Crystal	Symmetry	Case	Theory	Remark	Result	expt.
GaB3N2P2	P3m1, trigonal	-	PBE+D3(BJ)	-	mass density 3.416 g/cm3; mean nearest-neighbour distance 1.827 angstrom; a-axis lattice constant 2.558 angstrom; lattice constant c 16.48 angstrom; Ga-site bond distance averaged over the first neighbor shell 2.164 angstrom	-
Sc2InYN4	Cmmm, orthorhombic	-	DFT-PBE	-	mass density 5.688 g/cm3; mean nearest-neighbour distance 2.324 angstrom; a-axis lattice constant 6.536 angstrom; unit-cell edge length b 9.429 angstrom; lattice constant c 3.313 angstrom; ⟨d_NN⟩ (Y site, 6-fold coordination) 2.336 angstrom	-
CoMnSb	I-4m2, tetragonal	-	DFT-PBEsol	not the ground state	mass density 8.196 g/cm3; mean nearest-neighbour distance 2.494 angstrom; a-axis lattice constant 4.091 angstrom; lattice constant c 5.706 angstrom; ⟨d_NN⟩ (Co site, 8-fold coordination) 2.494 angstrom	-
Zn2SeTe	P3m1	-	DFT-PBE	-	mass density 5.272 g/cm3; mean nearest-neighbour distance 2.536 angstrom; a-axis lattice constant 4.212 angstrom; lattice constant c 6.915 angstrom; ⟨d_NN⟩ (Zn site, 4-fold coordination) 2.586 angstrom	-
InB2AlN4	P3m1, trigonal	-	DFT-PBE	-	mass density 4.826 g/cm3; mean nearest-neighbour distance 1.694 angstrom; a-axis lattice constant 2.958 angstrom; lattice constant c 19.94 angstrom; ⟨d_NN⟩ (B site, 4-fold coordination) 1.722 angstrom	-
Rb3GaO3	C2/m, monoclinic	-	DFT-PBEsol	-	mass density 4.489 g/cm3; mean nearest-neighbour distance 2.252 angstrom; a-axis lattice constant 7.365 angstrom; unit-cell edge length b 11.43 angstrom; lattice constant c 6.763 angstrom; conventional unit-cell parameter β 103.5 degrees	-
ZrWGe	Ima2, orthorhombic	-	DFT-PBEsol	-	mass density 11.33 g/cm3; mean nearest-neighbour distance 2.661 angstrom; a-axis lattice constant 5.269 angstrom; unit-cell edge length b 6.273 angstrom; lattice constant c 6.164 angstrom; ⟨d_NN⟩ (Ge site, 10-fold coordination) 2.673 angstrom	-
Ca2ZrSnO6	P4/mmm, tetragonal	-	DFT-PBE	-	mass density 4.676 g/cm3; mean nearest-neighbour distance 2.201 angstrom; a-axis lattice constant 4.104 angstrom; lattice constant c 8.140 angstrom; ⟨d_NN⟩ (Ca site, 12-fold coordination) 2.894 angstrom	-
ZrCl4	P2/c	-	PBE+D3(BJ)	-	mass density 2.808 g/cm3; a-axis lattice constant 6.323 angstrom; unit-cell edge length b 7.408 angstrom; lattice constant c 6.208 angstrom; conventional unit-cell parameter β 108.6 degrees; ⟨d_NN⟩ (Zr site, 6-fold coordination) 2.501 angstrom	density = 2.8 g/cm³ (specific gravity), a = 6.361, b = 7.407, c = 6.256 Å (X-ray diffraction, on the paper's own axes)
La3MnBr3	Pm-3m, cubic	spins alternating (111) planes	DFT-PBE	-	mass density 5.210 g/cm3; mean nearest-neighbour distance 3.049 angstrom	-
HfSiO4	P-4m2	-	DFT-PBEsol	-	mass density 7.599 g/cm3; a-axis lattice constant 3.305 angstrom; lattice constant c 5.413 angstrom	HfSiO4 (hafnon, zircon type, I41/amd): density = 7 g/cm³
ordered Mg0.5Zn0.5Se	P3m1, trigonal	P3m1 order with 12% unlike pairs	DFT-PBE	-	mass density 4.085 g/cm3; mean nearest-neighbour distance 2.520 angstrom; a-axis lattice constant 4.137 angstrom; lattice constant c 27.16 angstrom	-